{"compound": "NiGe", "space_group": "P213", "method": "SCAN", "remark": "doubtful: it includes the strain energy of another functional's geometry", "formation energy from the elements [eV/atom]": -0.17}
{"compound": "Rh₂CoNiAl₄", "space_group": "P4mm", "method": "HSE", "formation energy from the elements [eV/atom]": -1.01}
{"compound": "In2Si4O11", "space_group": "P-1", "method": "MACE-MPA-0+D3(BJ) (machine-learned potential)", "formation energy from the elements [eV/atom]": -2.43}
{"compound": "Cs₂SnBr₄I₂", "space_group": "I4/mmm", "method": "r²SCAN", "formation energy from the elements [eV/atom]": -1.45}
{"compound": "Ba2Fe2OSe2H2", "space_group": "I4/mmm", "method": "LDA", "remark": "doubtful: it includes the strain energy of another functional's geometry", "formation energy from the elements [eV/atom]": -0.90}
{"compound": "ordered VTa₀.₅Nb₀.₅O₄", "space_group": "Cmm2", "system": "FM state", "method": "r²SCAN", "formation energy from the elements [eV/atom]": -2.93}
{"compound": "NiRu7", "space_group": "Fm-3m", "method": "revTPSS", "remark": "doubtful: it includes the strain energy of another functional's geometry", "formation energy from the elements [eV/atom]": 0.15}
{"compound": "Ba3Sr2PbO6", "space_group": "C2", "method": "r²SCAN", "formation energy from the elements [eV/atom]": -2.60}
{"compound": "Nb₂W₃Pt", "space_group": "Cmmm", "method": "SevenNet-l3i5 (machine-learned potential)", "formation energy from the elements [eV/atom]": -0.12}
{"compound": "Ti₃MoAlCo", "space_group": "Amm2", "method": "MS-PBEl", "remark": "doubtful: it includes the strain energy of another functional's geometry", "formation energy from the elements [eV/atom]": -0.33}
{"compound": "CaLaY₂Te₄", "space_group": "Imma", "system": "Imma ordered phase, 46% dissimilar pairs", "method": "optB86b-vdW", "remark": "doubtful: it includes the strain energy of another functional's geometry", "formation energy from the elements [eV/atom]": -1.51}
{"compound": "wurtzite germanium carbide", "method": "GAM", "formation energy from the elements [eV/atom]": 0.50}
{"compound": "MgPd₅Hg₂", "space_group": "I4/mmm", "method": "GGA-PBEsol", "formation energy from the elements [eV/atom]": -0.36}
{"compound": "MgCoAl₄O₈", "space_group": "F-43m", "method": "r²SCAN", "formation energy from the elements [eV/atom]": -2.99}
{"compound": "chalcostibite copper antimony disulphide", "method": "LDA", "remark": "doubtful: it includes the strain energy of another functional's geometry", "formation energy from the elements [eV/atom]": -0.35, "observed": "formation enthalpy -126.9 kJ/mol (powder, 298 K, EMF with a Cu+ solid electrolyte)"}
{"compound": "LiAlTiSe₄", "space_group": "I-4", "method": "r²SCAN", "formation energy from the elements [eV/atom]": -1.16}
{"compound": "SnGeSb", "space_group": "P-3m1", "method": "GGA-PBEsol", "formation energy from the elements [eV/atom]": 0.17}
{"compound": "Rb₂NiBr₅", "space_group": "I4mm", "method": "PET-OMat-S (machine-learned potential)", "formation energy from the elements [eV/atom]": -1.18}
{"compound": "CsY2H7", "space_group": "Cmmm", "method": "HSE", "formation energy from the elements [eV/atom]": -0.47}
{"compound": "TiCu₂Al", "space_group": "P4/mmm", "method": "r²SCAN", "formation energy from the elements [eV/atom]": -0.24}
{"compound": "ordered Mg₀.₅Zn₀.₅LaSn", "space_group": "Immm", "method": "SOGGA", "formation energy from the elements [eV/atom]": -0.60}
{"compound": "BaWO₃", "space_group": "Pm-3m", "method": "r²SCAN", "formation energy from the elements [eV/atom]": -2.59}
{"compound": "ordered HfSe₀.₇₅S₀.₂₅", "space_group": "C2", "method": "HSE", "formation energy from the elements [eV/atom]": -1.39}
{"compound": "BaCaPBr", "space_group": "R-3m", "method": "LAK", "formation energy from the elements [eV/atom]": -1.80}